{"formula": "Ir2Co", "case": "(110) slab, about 9 Å thick ({100} on the underlying cubic axes), with Fe for the outermost Co", "xc": "HSE", "computed electronic band gap [eV]": 0.00}
{"formula": "ordered BaIn0.5Ga1.5Ge2", "sg": "P-4m2, #115", "case": "Zn_In defect, 1 in 4", "xc": "DFT-LDA", "DOS near EF (about ±0.4 eV) [states/eV per atom]": 0.345}
{"formula": "Y3SeS2", "sg": "P-3m1, #164", "case": "neutral N_i defect, 24-atom cell", "xc": "HSE", "DOS near EF (about ±0.4 eV) [states/eV per atom]": 0.341}
{"formula": "RbK2IrH6", "sg": "Fm-3m", "case": "neutral Rb-on-K antisite, 30-atom cell, from the pure elements", "xc": "MACE-MPA-0 (machine-learned potential)", "E_f [eV]": 0.04}
{"formula": "Mg4HfSnO8", "sg": "F-43m, #216", "case": "neutral V_O defect (next to 1 Hf and 3 Mg), 28-atom cell", "xc": "HISS", "computed max. energy gap near EF [eV]": 3.632, "computed E_LUMO − E_HOMO [eV]": 1.679}
{"formula": "MnAlGe (manganese aluminum germanide)", "sg": "Pnma, #62", "xc": "PBEsol+DMFT", "computed electronic band gap [eV]": 0.00, "experiment": "MnAlGe (P4/nmm): band gap = 0 eV (metallic, no gap)"}
{"formula": "CrSeI", "sg": "P21/m, #11", "case": "nanosheet, 1 layer", "xc": "DFT-LDA", "ionization potential [eV]": 5.33}
{"formula": "Pd2Se3", "sg": "R-3c, #167", "xc": "r²SCAN", "a-axis lattice constant [Å]": 6.478, "c-axis length [Å]": 16.87}